Simulation summary

According to MACE-MPA-0 (machine-learned potential), ZnAg2SiS4 (Pc) (remark: without LO-TO splitting) has a highest-frequency Γ mode without LO–TO splitting of 483 cm^-1.

At the r2SCAN+D3(BJ) level, ZrV3S5Te3 (P3m1) (remark: without LO-TO splitting) shows a highest-frequency Γ mode without LO–TO splitting of 364 cm^-1.

At the PBEsol level, the Pt-Cu-Ga compound PtCu2Ga (P4/mmm) (remark: doubtful: differences from other cells or methods may come from unequal k-meshes, smearings or other settings; without LO-TO splitting) shows a highest-frequency Γ mode without LO–TO splitting of 226 cm^-1.

According to GFN1-xTB (tight binding), Ga3Al2P3As2 (Imm2) (remark: without LO-TO splitting) has a highest-frequency Γ mode without LO–TO splitting of 395 cm^-1.

At the PBEsol level, cesium gold hydride (Cs2AuH5) (I4mm) (remark: without LO-TO splitting) shows a highest-frequency Γ mode without LO–TO splitting of 2038 cm^-1.

According to PBEsol, CsBrF2 (R-3m) (-1.5% biaxial strain in the (0001) plane) (remark: without LO-TO splitting) has a highest-frequency Γ mode without LO–TO splitting of 448 cm^-1.

At the r2SCAN+D3(BJ)-ATM level, aluminum gallium selenide (AlGaSe5) (I-4) (at 1.5 GPa) (remark: without LO-TO splitting) shows a highest-frequency Γ mode without LO–TO splitting of 392 cm^-1.

According to PBEsol, hafnium palladium copper germanide (HfPdCuGe2) (I-4m2) (remark: without LO-TO splitting) has a highest-frequency Γ mode without LO–TO splitting of 322 cm^-1.

According to vdW-DF-cx, C2ClNO (P-1) (at 6 GPa) (remark: without LO-TO splitting) has a highest-frequency Γ mode without LO–TO splitting of 2226 cm^-1.

At the EAM (force field) level, the Pt-Mg compound Pt5Mg (P4/mmm) (remark: without LO-TO splitting) shows a highest-frequency Γ mode without LO–TO splitting of 248 cm^-1.

At the HSE06+D3(BJ) level, ZrTiTe4 (P2/m) (+2.4% biaxial strain in the (100) plane) (remark: without LO-TO splitting) shows a highest-frequency Γ mode without LO–TO splitting of 273 cm^-1.

According to PET-OMat-S (machine-learned potential), Cs3AgF6 (P-1) (at 4 GPa) (remark: without LO-TO splitting) has a highest-frequency Γ mode without LO–TO splitting of 555 cm^-1.

At the PBEsol level, CuLi4NBrCl (Imm2) (+1% biaxial strain in the (010) plane, other dimensions held) (remark: without LO-TO splitting) shows a highest-frequency Γ mode without LO–TO splitting of 742 cm^-1.

At the N12 level, ordered CuGaS0.5Te1.5 (C2) (remark: without LO-TO splitting) shows a highest-frequency Γ mode without LO–TO splitting of 298 cm^-1.

According to HSE06, the Ca-Zr-Ir compound CaZr2Ir2 (I4/mmm) (+3% biaxial strain in the (001) plane) (remark: without LO-TO splitting) has a highest-frequency Γ mode without LO–TO splitting of 234 cm^-1.

In the lab, unstrained In2S3 (beta, I41/amd) shows a highest zone-centre phonon of 368 cm⁻¹ (300 K, Raman). At the PBEsol level, epsilon-indium sulfide (+4.5% shear strain between [0001] and [1-100]) (remark: without LO-TO splitting) shows a highest-frequency Γ mode without LO–TO splitting of 345 cm^-1.

According to r2SCAN, ordered In0.875Al0.125Sb (R3m) (remark: without LO-TO splitting) has a highest-frequency Γ mode without LO–TO splitting of 311 cm^-1.

According to r2SCAN+D4, BeK2Rb2AsP (R3m) (remark: without LO-TO splitting) has a highest-frequency Γ mode without LO–TO splitting of 841 cm^-1.

At the PBEsol level, Sr2Ba2P2O (I4/mmm) (+2% biaxial strain in the (001) plane) (remark: without LO-TO splitting) shows a highest-frequency Γ mode without LO–TO splitting of 303 cm^-1.

At the PET-OMat-S (machine-learned potential) level, Rh5Sn3 (Cmmm) (remark: without LO-TO splitting) shows a highest-frequency Γ mode without LO–TO splitting of 237 cm^-1.

At the SevenNet-0 (machine-learned potential) level, Ti2NbCu (Fm-3m) (remark: without LO-TO splitting) shows a highest-frequency Γ mode without LO–TO splitting of 159 cm^-1.

At the HSE06 level, the Hf-Cu compound HfCu2 (P6/mmm) (+2.25% biaxial strain in the (0001) plane) (remark: without LO-TO splitting) shows a highest-frequency Γ mode without LO–TO splitting of 202 cm^-1.

According to r2SCAN, potassium silver iridium chloride (K2AgIrCl6) (P-3m1) (remark: without LO-TO splitting) has a highest-frequency Γ mode without LO–TO splitting of 318 cm^-1.

At the PBEsol level, hafnium tantalum silicide (HfTaSi) (P4/nmm) (remark: without LO-TO splitting) shows a highest-frequency Γ mode without LO–TO splitting of 369 cm^-1.

At the MACE-MPA-0 (machine-learned potential) level, the Sc-Pd-Ag compound Sc3Pd2Ag (P4/mmm) (remark: without LO-TO splitting) shows a highest-frequency Γ mode without LO–TO splitting of 192 cm^-1.

According to LDA, ZnRb2GeS4 (I-42m) (on the lattice of Rb2ZnGeSe4) (remark: without LO-TO splitting) has a highest-frequency Γ mode without LO–TO splitting of 370 cm^-1.

At the r2SCAN level, the Ti-Ta-Bi compound Ti2TaBi (P4/mmm) (remark: without LO-TO splitting) shows a highest-frequency Γ mode without LO–TO splitting of 239 cm^-1.

According to HSE06, ScZr3 (P4/mmm) (on the lattice of YZr3) (remark: without LO-TO splitting) has a highest-frequency Γ mode without LO–TO splitting of 155 cm^-1.

According to PBEsol, CdZn2In2O6 (R3m) (+3% biaxial strain in the (11-20) plane) (remark: without LO-TO splitting) has a highest-frequency Γ mode without LO–TO splitting of 683 cm^-1.

At the PET-MAD-S 1.6 (machine-learned potential) level, cadmium zinc tin selenide (CdZnSnSe4) (I-4) (remark: without LO-TO splitting) shows a highest-frequency Γ mode without LO–TO splitting of 236 cm^-1.

According to HSE06, RaBaSe2 (R-3m) (remark: without LO-TO splitting) has a highest-frequency Γ mode without LO–TO splitting of 134 cm^-1.

According to r2SCAN, scandium indium nitride (ScIn5N6) (P-4m2) (remark: without LO-TO splitting) has a highest-frequency Γ mode without LO–TO splitting of 629 cm^-1.